1. LiLa2CuO2S2 (space group P-4m2), +1.6% biaxial strain in (100), no Poisson relaxation: HISS calculated lowest direct bandgap 3.721 eV
2. scandium lead niobium oxide (ScPb2NbO6) (space group Amm2): HSE06 calculated lowest direct bandgap 3.853 eV; vs expt.: ScPb2NbO6 (alloy, Pm-3m): band gap = 3.2 eV (optical absorption edge)